Simulation summary

- HfTaIr<sub>6</sub> in #225: r2SCAN meta-GGA mean density of states in a window of roughly ±0.2 eV centred on E<sub>F</sub> 0.479 states/eV per atom
- Nb<sub>2</sub>Ru in #140: DFT-LDA mean density of states in a window of roughly ±0.2 eV centred on E<sub>F</sub> 1.073 states/eV per atom
- Zr3Sn in P63/mmc: r2SCAN+rVV10 mean density of states in a window of roughly ±0.2 eV centred on E<sub>F</sub> 0.789 states/eV per atom
- Cr<sub>2</sub>AlN in #194: AM05 mean density of states in a window of roughly ±0.2 eV centred on E<sub>F</sub> 1.133 states/eV per atom, spin polarisation near the Fermi level 44.56 %, maximum site-projected spin moment 1.288 μB
- hafnium (Hf) in #223: OFR2 mean density of states in a window of roughly ±0.2 eV centred on E<sub>F</sub> 2.343 states/eV per atom
- PtPd<sub>2</sub>Au in #123, (001) in-plane biaxial strain of +2%: r2SCAN+SOC mean density of states in a window of roughly ±0.2 eV centred on E<sub>F</sub> 1.226 states/eV per atom, average Fermi velocity 2.737 10⁵ m/s, direction-averaged in-plane stress σ<sub>ip</sub> (positive for tension) 2.502 GPa
- Ta<sub>3</sub>WC<sub>4</sub> in #221: DFT-LDA mean density of states in a window of roughly ±0.2 eV centred on E<sub>F</sub> 0.358 states/eV per atom
- MoRu<sub>3</sub>Si<sub>2</sub> in #123: r2SCAN meta-GGA mean density of states in a window of roughly ±0.2 eV centred on E<sub>F</sub> 0.369 states/eV per atom, G<sub>H</sub> 136.3 GPa, E<sub>Hill</sub> 353.5 GPa, elastic stiffness constant C<sub>11</sub> 541.0 GPa, elastic stiffness constant C<sub>12</sub> 136.5 GPa, elastic stiffness constant C<sub>13</sub> 198.8 GPa
- PuCo2 in Fd-3m: optPBE-vdW mean density of states in a window of roughly ±0.2 eV centred on E<sub>F</sub> 3.055 states/eV per atom, maximum site-projected spin moment 0.000 μB
- ordered Sn<sub>0.25</sub>Ge<sub>0.75</sub> in #156: DFT-LDA mean density of states in a window of roughly ±0.2 eV centred on E<sub>F</sub> 0.191 states/eV per atom
- TiCu<sub>5</sub>Au<sub>4</sub> in #12: vdW-DF3-opt2 mean density of states in a window of roughly ±0.2 eV centred on E<sub>F</sub> 0.388 states/eV per atom
- Nb3Ru4In in R-3m, -0.75% biaxial strain in the (0001) plane: r2SCAN meta-GGA mean density of states in a window of roughly ±0.2 eV centred on E<sub>F</sub> 0.976 states/eV per atom, strain energy E<sub>s</sub> 1.907 meV/atom, direction-averaged in-plane stress σ<sub>ip</sub> (positive for tension) -2.770 GPa
- W<sub>2</sub>Mo<sub>2</sub>CrC<sub>5</sub> in #38, (001) in-plane biaxial strain of -1.5%: r2SCAN meta-GGA mean density of states in a window of roughly ±0.2 eV centred on E<sub>F</sub> 0.192 states/eV per atom, direction-averaged in-plane stress σ<sub>ip</sub> (positive for tension) -13.11 GPa
- TiPdPt6 in C2/m: r2SCAN meta-GGA mean density of states in a window of roughly ±0.2 eV centred on E<sub>F</sub> 0.972 states/eV per atom
- Ca<sub>2</sub>Rh in #140: optB88-vdW mean density of states in a window of roughly ±0.2 eV centred on E<sub>F</sub> 0.576 states/eV per atom, total energy with respect to the Fm-3m structure -93.31 meV/atom
- LaIrPd in #74, +4.5% (001) biaxial strain, out-of-plane dimension fixed: r2SCAN+SOC mean density of states in a window of roughly ±0.2 eV centred on E<sub>F</sub> 0.679 states/eV per atom
- L12 Fe<sub>3</sub>Ge, (001) in-plane biaxial strain of +1%: TM mean density of states in a window of roughly ±0.2 eV centred on E<sub>F</sub> 0.674 states/eV per atom, average Fermi velocity 2.787 10⁵ m/s, spin polarisation near the Fermi level -36.24 %, maximum site-projected spin moment 2.246 μB, strain energy E<sub>s</sub> 1.587 meV/atom, direction-averaged in-plane stress σ<sub>ip</sub> (positive for tension) 2.036 GPa; vs expt.: unstrained Fe3Ge (Pm-3m): ordered moment = 2.2 μB (for Fe, by magnetisation measurements)
- NbW<sub>2</sub>Ge<sub>2</sub>Si<sub>4</sub> in #42: r2SCAN+SOC mean density of states in a window of roughly ±0.2 eV centred on E<sub>F</sub> 0.270 states/eV per atom
- CuIr<sub>7</sub> in #225, (001) in-plane biaxial strain of -2%: HISS+SOC (remark: doubtful: the average over energy may be far from the value at the Fermi level itself, and can even change the other way) mean density of states in a window of roughly ±0.2 eV centred on E<sub>F</sub> 0.633 states/eV per atom
- ordered LaSb<sub>0.8</sub>As<sub>0.2</sub> in #71: GGA-PBEsol mean density of states in a window of roughly ±0.2 eV centred on E<sub>F</sub> 0.154 states/eV per atom
- MnFe in Cmmm, -1.2% biaxial strain in the (010) plane: r2SCAN meta-GGA (remark: doubtful: it relaxed to a cell whose proportions differ from the given one's by over 8%) mean density of states in a window of roughly ±0.2 eV centred on E<sub>F</sub> 0.806 states/eV per atom, spin polarisation near the Fermi level -60.30 %, maximum site-projected spin moment 3.602 μB, strain energy E<sub>s</sub> 29.11 meV/atom, direction-averaged in-plane stress σ<sub>ip</sub> (positive for tension) -6.654 GPa
- HfAu<sub>4</sub>Zn in #12: DFT-LDA mean density of states in a window of roughly ±0.2 eV centred on E<sub>F</sub> 0.307 states/eV per atom
- WRu in Imma: optB86b-vdW mean density of states in a window of roughly ±0.2 eV centred on E<sub>F</sub> 1.083 states/eV per atom, average Fermi velocity 3.170 10⁵ m/s
- Ti3WCN2 in Imm2, orthorhombic: GGA-PBEsol mean density of states in a window of roughly ±0.2 eV centred on E<sub>F</sub> 0.426 states/eV per atom
- SnTe<sub>3</sub> in #63: HSE06 hybrid DFT mean density of states in a window of roughly ±0.2 eV centred on E<sub>F</sub> 0.497 states/eV per atom
- La<sub>2</sub>PdMgSb<sub>2</sub>O<sub>2</sub> in #115: HSE06 hybrid DFT mean density of states in a window of roughly ±0.2 eV centred on E<sub>F</sub> 0.187 states/eV per atom
- V<sub>3</sub>GaC in #63, at p = 1.5 GPa: r2SCAN meta-GGA mean density of states in a window of roughly ±0.2 eV centred on E<sub>F</sub> 0.570 states/eV per atom
- HfVS<sub>4</sub> in #164: MS-B86bl mean density of states in a window of roughly ±0.2 eV centred on E<sub>F</sub> 0.319 states/eV per atom, spin polarisation near the Fermi level 93.25 %, maximum site-projected spin moment 1.312 μB
- PdNb<sub>2</sub>S<sub>6</sub> in #12, (010) in-plane biaxial strain of +1.2%: BEEF-vdW mean density of states in a window of roughly ±0.2 eV centred on E<sub>F</sub> 0.168 states/eV per atom
- NiPtPd<sub>4</sub>Au<sub>2</sub> in #139: r2SCAN+rVV10 mean density of states in a window of roughly ±0.2 eV centred on E<sub>F</sub> 0.930 states/eV per atom, spin polarisation near the Fermi level -40.32 %, maximum site-projected spin moment 1.116 μB
- NaLiVF6 in P312: GGA-PBEsol mean density of states in a window of roughly ±0.2 eV centred on E<sub>F</sub> 0.839 states/eV per atom, spin polarisation near the Fermi level 100 %, maximum site-projected spin moment 0.966 μB
- Ti<sub>2</sub>CoPd<sub>2</sub>Si<sub>4</sub> in #164: WC mean density of states in a window of roughly ±0.2 eV centred on E<sub>F</sub> 0.591 states/eV per atom